[r²SCAN+U] Hf₂ZnCu₄AgCs₄F₂₄ [C2/m, monoclinic]: atomic volume = 17.3 Å^3/atom
[r2SCAN] Al₃RuCr [P4mm, tetragonal]: atomic volume = 13.9 Å^3/atom
[r2SCAN] Ta2MoN5 [C2], no spin: atomic volume = 12.5 Å^3/atom
[r²SCAN+U] Cu₄Ca₃O₇ [Cmmm, orthorhombic]: atomic volume = 11.8 Å^3/atom
[r2SCAN] VMnMg₂O₄ [P2/m, monoclinic]: atomic volume = 9.8 Å^3/atom
[HSE06] W₄HfO₁₂ [P1̄, triclinic]: atomic volume = 12.2 Å^3/atom
[r2SCAN] Sc₂CoSrS₆ [Cm, monoclinic]: atomic volume = 19.7 Å^3/atom
[r²SCAN+U] PtNi₂CuO₅ [P2/m, monoclinic]: atomic volume = 10.7 Å^3/atom
[r2SCAN] Pd₅Si₂F₂ [P2₁, monoclinic]: atomic volume = 16.0 Å^3/atom
[r2SCAN] Ir₄InBi₃O₁₄ [R3̄m, rhombohedral]: atomic volume = 12.2 Å^3/atom
[r2SCAN] PdIr₂Ge [Immm, orthorhombic]: atomic volume = 14.6 Å^3/atom
[r²SCAN+rVV10] Au2IrWSe6 [P21/m], no spin: atomic volume = 22.5 Å^3/atom
[r2SCAN] MoAu₂O₄ [P4₂/mcm, tetragonal]: atomic volume = 16.1 Å^3/atom
[LAK] ilmenite NaSbO3 [R-3]: atomic volume = 13.0 Å^3/atom; vs lab value: volume = 12.92 Å³/atom (diffraction)
[r2SCAN] GaNiSc [Pnma, orthorhombic]: atomic volume = 15.5 Å^3/atom
[r²SCAN+rVV10] Ag₅S₃ [P2₁/m, monoclinic]: atomic volume = 19.4 Å^3/atom
[r2SCAN] Al₂Ru₃Fe [P4/mmm, tetragonal]: atomic volume = 13.1 Å^3/atom
[r²SCAN+rVV10] AgAuRu2Se5 [Pca21]: atomic volume = 18.5 Å^3/atom
[r2SCAN] Cu2ZnRuO4 [C2/c]: atomic volume = 11.5 Å^3/atom
[r2SCAN] VLiN [F4̄3m, cubic]: atomic volume = 9.4 Å^3/atom
[r2SCAN] NiLa₂SrTe₅ [P2₁/m, monoclinic]: atomic volume = 32.7 Å^3/atom
[r2SCAN] Y2In3N5 [R3m]: atomic volume = 15.4 Å^3/atom
[r2SCAN] NiPd3 [P63/mmc]: atomic volume = 14.2 Å^3/atom
[r²SCAN+rVV10] TaAuSbS₅ [C2/m, monoclinic]: atomic volume = 23.3 Å^3/atom
[r²SCAN+rVV10] HgCs₂S₂ [C2/m, monoclinic]: atomic volume = 36.7 Å^3/atom
[r2SCAN] HfAlBO₅ [P2₁/c, monoclinic]: atomic volume = 9.7 Å^3/atom
[r2SCAN] TaZrSc₂N₅ [C2/m, monoclinic]: atomic volume = 12.7 Å^3/atom
[optB86b-vdW] GeSe (germanium monoselenide) [Pmn2₁, orthorhombic]: atomic volume = 23.4 Å^3/atom; vs lab value: GeSe (Pnma): volume = 22.91 Å³/atom (diffraction)
[r2SCAN] Fe₅Si₃ [I4/mcm, tetragonal], spin-unpolarized: atomic volume = 10.5 Å^3/atom; vs lab value: Fe5Si3 (P63/mcm): volume = 11.58 Å³/atom (diffraction)
[HSE06] MgZrN2 [R-3m]: atomic volume = 11.4 Å^3/atom
[r²SCAN+rVV10] Mn2InTiTe5 [P3]: atomic volume = 30.6 Å^3/atom
[r2SCAN] Be₁₇Ni₂ [R3̄m, rhombohedral]: atomic volume = 8.2 Å^3/atom